Calculated properties

monoclinic tin hypothiodiphosphate (space group Pc) by vdW-DF-cx => mean atomic volume 22.2 Å3/atom; vs measured: volume 22.86 Å³/atom (diffraction)
As2O5 (space group P212121) by r2SCAN meta-GGA => energy of cohesion 4.01 eV atom⁻¹; vs measured: cohesive energy 4.0329 eV per atom (0 K)
MgCr2O4 (space group Fd-3m) by r2SCAN meta-GGA => computed min. direct gap 2.79 eV; vs measured: MgCr2O4 (Fd-3m): band gap 3.47 eV (nanostructure, UV-vis absorbance)
NdGaO3 (space group Pnma) by HSEsol => maximum Gamma-point phonon wavenumber with the LO-TO correction 721 cm^-1
CrCl3 (space group C2/m) by optB88-vdW => net spin moment 0.75 μ_B/atom; vs measured: CrCl3 (rhombohedral low-temperature phase, R-3): saturation moment per atom 0.75 μB (in a saturating field, 2 K, magnetization)
tetragonal terbium tetraboride (space group P4/mbm) by MS2 => lattice constant a 7.063 Å, lattice parameter c 4.009 Å; vs measured: a = 7.118, c = 4.029 Å (tetragonal)
tetragonal cadmium silicon phosphide (space group I-42d) by PBE0 => maximum Gamma-point phonon wavenumber with the LO-TO correction 518 cm^-1
Zr2InC MAX phase by rVV10 => mean atomic volume 18.8 Å3/atom
Na2ZnGe2Se6 (space group I4/mcm), on the r2SCAN+rVV10 structure by G0W0@PBE => computed min. direct gap 2.71 eV
monoclinic Ni3Sn4 intermetallic (space group C2/m) by optB86b-vdW => elastic stiffness coefficient c33 171 GPa, elastic stiffness coefficient c44 63.4 GPa, elastic stiffness coefficient c66 48.3 GPa
Ir2S3 (space group Pbcn) by HSE06+D3 => computed min. direct gap 1.87 eV
goslarite (ZnSO4·7H2O) by r²SCAN+D4 => mean atomic volume 8.6 Å3/atom
orthorhombic cesium tetrachlorocuprate(II) (space group Pnma) by HSEsol => computed energy band gap 2.49 eV
hcp osmium by r²SCAN+D4 => elastic stiffness coefficient c33 902 GPa, elastic stiffness coefficient c44 278 GPa, elastic stiffness coefficient c66 278 GPa; vs measured: C33 819.9 GPa (single crystal, 300 K), C44 259.2 GPa (single crystal, 300 K), C66 268 GPa (single crystal)
inverse spinel cobalt gallate (space group Imma) by revPBE => spin moment of cobalt 2.47 μ_B
Fe3Al2Si3O12 (space group Ia-3d) by r²SCAN+D4 => mean atomic volume 9.5 Å3/atom; vs measured: volume 9.51 Å³/atom (diffraction)
monoclinic caesium carbonate (space group P21/c) by HSE06 hybrid DFT => mean atomic volume 22.1 Å3/atom; vs measured: volume 21.21 Å³/atom (diffraction)
braunite Mn7SiO12 by vdW-DF2 => mean atomic volume 11.1 Å3/atom; vs measured: volume 10.33 Å³/atom (diffraction)
hexagonal Th7Rh3 intermetallic (space group P63mc) by rev-vdW-DF2 => mean atomic volume 27.0 Å3/atom; vs measured: volume 27.40 Å³/atom (diffraction)
L12 scandium trialuminide (space group Pm-3m) by DFT (PBE) => formation energy -0.46 eV atom⁻¹; vs measured: formation enthalpy -174 kJ/mol (L12 ordered cubic, 300 K)
orthorhombic calcium bromide by r²SCAN+D4 => formation energy -2.31 eV atom⁻¹; vs measured: formation enthalpy -682.8 kJ/mol
body-centered orthorhombic beryllium hydride by r²SCANh, Reuss's bound, as under hydrostatic pressure => compression modulus 26 GPa
kyawthuite (bismuth antimonate) (space group C2/c) by optB88-vdW (remark: without LO-TO splitting) => highest phonon wavenumber at q = 0 (without LO–TO splitting) 708 cm^-1; vs measured: highest zone-centre phonon 783 cm⁻¹ (powder, Raman)
YbIn3 (space group Pm-3m) by AM05 => formation energy -0.42 eV atom⁻¹
orthorhombic CuSe3Br (space group Pmna) by RPBE (remark: it relaxed far from the starting structure) => elastic stiffness coefficient c33 23.2 GPa, elastic stiffness coefficient c44 8.4 GPa, elastic stiffness coefficient c66 2.4 GPa
L12 FePd3 by HSE06+D3 => lattice constant a 3.813 Å; vs measured: a = 3.854 Å (AuCu3 type, 298 K, ordered, long-time annealed, before hydrogen uptake, X-ray powder diffraction)
L12 LaPd3 by r2SCAN meta-GGA => mean atomic volume 18.5 Å3/atom; vs measured: volume 18.89 Å³/atom (diffraction)
Pb2V2O5(SeO3)2 (space group P-1) by rev-vdW-DF2 => computed energy band gap 2.37 eV; vs measured: Pb2V2O5(SeO3)2 (triclinic): band gap 2.39 eV
cubic terbium mononitride (space group Fm-3m) by r²SCAN+D4 (remark: 4f levels left out) => computed min. direct gap 0.61 eV
Magnéli phase tetratitanium heptoxide, DFT+U geometry obtained with the r2SCAN functional by B3LYP => computed energy band gap 1.50 eV; vs measured: Ti4O7 (phase not stated): optical gap 0.25 eV (low-temperature phase, absorption onset near 5 um, optical absorption onset)
cubic STO (space group Pm-3m) by HSE06 hybrid DFT => lattice constant a 3.895 Å; vs measured: a = 3.905 Å
monoclinic sodium aluminum fluoride by rVV10 => mean atomic volume 11.8 Å3/atom; vs measured: volume 11.79 Å³/atom (295 K, diffraction)